Calculated properties

LiIBr2 (space group P63/mmc), +1% uniaxial strain along [1-100] | DFT (PBEsol) (remark: without LO-TO splitting) | top optical phonon: 255 cm-1
KSrRhF6 (space group P312) | DFT (PBEsol) (remark: without LO-TO splitting) | top optical phonon: 523 cm-1
Ca4YScTe6 (space group C2/m) | DFT (PBEsol) (remark: without LO-TO splitting) | top optical phonon: 203 cm-1
GeBi2Te4 (space group R-3m) | DFT (LDA) (remark: without LO-TO splitting) | top optical phonon: 153 cm-1; vs expt.: highest zone-centre phonon 152 cm⁻¹ (single crystal, 300 K, Raman scattering)
BaCaGe2O6 (space group Fm-3m), lattice fixed to that of BaSrGe2O6 | DFT (PBEsol) (remark: without LO-TO splitting) | top optical phonon: 731 cm-1
Cd3PCl3 (space group Pm) | DFT (r2SCAN) (remark: without LO-TO splitting) | top optical phonon: 358 cm-1
MgHg3ZnTe5 (space group R3m), -1.2% [11-20] uniaxial strain | DFT (PBEsol) (remark: without LO-TO splitting) | top optical phonon: 260 cm-1
eta-AuSn4 (space group Ccce), (001) plane strained biaxially by +1.6% | DFT (PBEsol) (remark: without LO-TO splitting) | top optical phonon: 134 cm-1
Cu2CdSnSe3Te (space group Cm), biaxially strained by -1.5% in the (010) plane, cell otherwise fixed | PET-OMAD-S+D3(BJ) (machine-learned potential) (remark: without LO-TO splitting) | top optical phonon: 241 cm-1
4H(a)-tantalum(IV) selenide, (0001) plane strained biaxially by -1% | rVV10 (remark: without LO-TO splitting) | top optical phonon: 257 cm-1
Ca3Sn2PbTe6 (space group C2/m), biaxially strained by +1% in the (001) plane, cell otherwise fixed | DFT (PBEsol) (remark: without LO-TO splitting) | top optical phonon: 161 cm-1
Ca2SnO4 (dicalcium stannate) (space group Pnma) | r2SCAN+D3(BJ) (remark: without LO-TO splitting) | top optical phonon: 690 cm-1
SrMg2Y (space group Fm-3m) | DFT (PBEsol) (remark: without LO-TO splitting) | top optical phonon: 198 cm-1
Sr4SeTe3 (space group Cmmm) | DFT (PBEsol) (remark: without LO-TO splitting) | top optical phonon: 159 cm-1
Zr2Se (space group P63/mmc), (11-20) plane strained biaxially by +1% | DFT (r2SCAN) (remark: without LO-TO splitting) | top optical phonon: 234 cm-1
YNiHgGe2 (space group I-4m2) | DFT (PBEsol) (remark: without LO-TO splitting) | top optical phonon: 277 cm-1